Computed values

The (010) surface of YIrSi in Pnma (6.3 Å film) was studied in DFT-PBEsol, where its surface energy γ equals 1.95 J/m².

The (001) surface of AgAu3Sn in C2/c (9.7 Å film) was studied in optB88-vdW (remark: doubtful: the cells may differ in a second way, such as a distortion that only some of them made, so their differences needn't come from the stated change), where its WF equals 4.79 eV.

Substitutional gallium on the aluminum site in monoclinic Al1 Pd3 Pt4 in C2/m (site fraction 1/4) was studied in r2SCAN+SOC (remark: doubtful: it includes the strain energy of another functional's geometry), where its energy of substitution equals 1.01 eV.

Within SevenNet-l3i5 (machine-learned potential), a neutral gold interstitial in hexagonal Au2 Sn2 Zn3 in P6$_{3}$/mmc (42-atom supercell, elemental reference states) (remark: doubtful: a label or description may not fit the structure that was computed) is found to have a defect formation enthalpy ΔH$_{f}$ of 0.32 eV.

Within DFT (r2SCAN), CrB-type SrGe in Cmcm is found to have a volume per atom of 28.8 Å³/atom. When it is measured, the volume is 28.46 Å³/atom (diffraction).

Within DFT (LDA), the (101) surface of Ta2NbAl2 in P4/mbm (12.4 Å film) is found to have a calculated E$_{gap}$ of 0.00 eV.

Within DFT (r2SCAN), substitutional niobium on the tantalum site in CrB-type TaB (site fraction 1/14) is found to have a DOS near E$_{F}$ (about ±0.4 eV) of 0.201 states/eV per atom.

Within DFT (r2SCAN), the (10-10) surface of CrIr5 in P-62m (12.2 Å film) (remark: doubtful: the cells may be in different spin or electronic states, so their differences needn't come from the stated change) is found to have a DOS near E$_{F}$ (about ±0.2 eV) of 1.193 states/eV per atom.

The (110) surface of CoPd4Al5 in P4/mmm (4.2 Å film) was studied in HISS, where its DOS near E$_{F}$ (about ±0.2 eV) equals 0.241 states/eV per atom, its spin polarization P close to the Fermi level equals 2.45 % and its highest spin magnetic moment among all atomic sites equals 1.827 μB.

Within HSE06+D3, a sheet of La2SnI2 in P-3m1 (1 layer) is found to have an ionisation energy of 4.70 eV.

Substitutional phosphorus on the oxygen site (next to 1 Bi) in orthorhombic Ba2 Bi1 K1 O5 in Immm (site fraction 1/20) was studied in hybrid DFT (HSE06), where its unit-cell parameter a equals 4.328 Å, its lattice parameter b equals 6.567 Å, its unit-cell parameter c equals 12.24 Å, its average nearest-neighbor distance at the doped site equals 2.514 Å and its change in average atomic volume equals 3.524 %.

The (010) surface of Sc3Ir2Co in Cmmm (6.7 Å film) was studied in hybrid DFT (HSE06) (remark: doubtful: it includes the strain energy of another functional's geometry), where its surface energy γ equals 1.93 J/m².